Calculated properties

TlGaSeTe in R3m, No. 160, ultrathin sheet, 3 layers thick by r2SCAN+D3(BJ) (remark: doubtful) -> ionization potential (IP) 3.80 eV
antifluorite dimagnesium stannide(110) slab, 9.5 Å thick film by PBEsol -> ionization potential (IP) 3.77 eV
ordered GeS$_{0.5}$Se$_{0.5}$ in P2$_1$/m, No. 11, ultrathin sheet, 2 layers thick by LDA -> ionization potential (IP) 4.94 eV [measured: GeS0.5Se0.5 (alloy, Pnma): ionisation energy 5.6 eV (XPS)]
Sc$_2$GeHfO$_7$(010) slab in Cm, No. 8, 4.4 Å thick film by BLYP -> ionization potential (IP) 5.61 eV
ScFeCl6, sheet by HSE03 -> ionization potential (IP) 8.75 eV
scheelite-type sodium rhenate(VII), (001) surface plane, 8.7 Å thick film by PBEsol -> ionization potential (IP) 8.05 eV
ordered Ga$_{0.5}$Al$_{0.5}$P(11-20) slab in P3m1, No. 156, 9.6 Å thick film by PBE+D3(BJ) -> ionization potential (IP) 5.60 eV
hexagonal diamond elemental silicon(10-10) slab in P6$_3$/mmc, No. 194, hydrogen-terminated film, 16.7 Å thick by PBE0@PBE (remark: doubtful: differences from other cells or methods may come from unequal k-meshes, smearings or other settings) -> ionization potential (IP) 5.16 eV
CsSbO$_2$(001) slab in C2/c, No. 15, 4.7 Å thick film by HSE06@PBE -> ionization potential (IP) 5.25 eV
w-aluminium nitride(10-10) slab, 8.1 Å thick film by SCAN -> ionization potential (IP) 5.89 eV [measured: AlN (P63mc): ionisation energy 9.5 eV (air-exposed epitaxial film, unchanged after sputter and anneal, synchrotron ARUPS)]
Al$_2$NP(11-20) slab in R3m, No. 160, 8.6 Å thick film by r2SCAN -> ionization potential (IP) 5.16 eV
ordered AlSe$_{0.5}$S$_{0.5}$, ultrathin sheet by HSE06@PBE (remark: doubtful) -> ionization potential (IP) 6.49 eV
WMo2S6 in Cm, sheet, 1 layer by LDA -> ionization potential (IP) 6.14 eV
InGaAlP$_3$(110) slab in C222$_1$, No. 20, 10.6 Å thick film by r2SCAN -> ionization potential (IP) 5.16 eV
SbAsO$_4$ in P2$_1$/m, No. 11, ultrathin sheet, 1L by r2SCAN+D3(BJ) -> ionization potential (IP) 6.98 eV
AsSbCl3I3, sheet by PBE0@PBE (remark: doubtful) -> ionization potential (IP) 7.89 eV
GaScN2 in R3m, (11-20) surface, 5.0 Å film by PBE -> ionization potential (IP) 4.25 eV
RbAuI$_3$(100) slab in C2/m, No. 12, 5.9 Å thick film by r2SCAN -> ionization potential (IP) 5.24 eV
ordered Sn$_{0.25}$Ge$_{0.75}$(11-20) slab in R3m, No. 160, hydrogen-terminated film, 4.2 Å thick by PBEsol -> ionization potential (IP) 4.90 eV
corundum-type indium sulphide(0001) slab, 5.9 Å thick film by PBE0@PBE -> ionization potential (IP) 6.86 eV
cadmium tin diarsenide(11-20) slab in R-3m, No. 166, 4.0 Å thick film by PBEsol -> ionization potential (IP) 5.08 eV
Hg$_2$ZnSeTe$_2$(100) slab in Imm2, No. 44, 8.8 Å thick film by LDA -> ionization potential (IP) 5.33 eV
CaF2, (111) film, about 9 Å thick by LDA -> ionization potential (IP) 8.26 eV
cesium cadmium tribromide(10-10) slab in P6$_3$/mmc, No. 194, 19.8 Å thick film by LDA -> ionization potential (IP) 5.95 eV
CuIn$_2$PS$_2$(100) slab in I-4m2, No. 119, 4.0 Å thick film by PBEsol -> ionization potential (IP) 5.06 eV
BaNa2S2 in P-3m1, (11-20) surface, 9.1 Å film by r2SCAN -> ionization potential (IP) 4.52 eV
ordered Ga$_{0.25}$Al$_{0.75}$As$_{0.25}$Sb$_{0.75}$(11-20) slab in R3m, No. 160, 8.6 Å thick film by r2SCAN+rVV10 -> ionization potential (IP) 5.13 eV
ordered Cd$_{0.5}$Zn$_{0.5}$S(11-20) slab in P3m1, No. 156, 3.9 Å thick film by PBEsol -> ionization potential (IP) 6.25 eV
theta-aluminium oxide(100) slab in C2/m, No. 12, 5.8 Å thick film by PBE -> ionization potential (IP) 6.99 eV
TaSiC2 in R3m, (11-20) surface, 6.4 Å film by PBEsol -> ionization potential (IP) 4.31 eV
wurtzite magnesium monoxide(11-20) slab in P6$_3$mc, No. 186, 6.6 Å thick film by r2SCAN+D4 -> ionization potential (IP) 5.85 eV [measured: MgO (Fm-3m): ionisation energy 9.1 eV (UPS)]
9R-zinc(II) sulfide(11-20) slab in R3m, No. 160, 7.7 Å thick film by LDA -> ionization potential (IP) 6.14 eV [measured: ZnS (phase not stated): ionisation energy 7.5 eV (photothreshold)]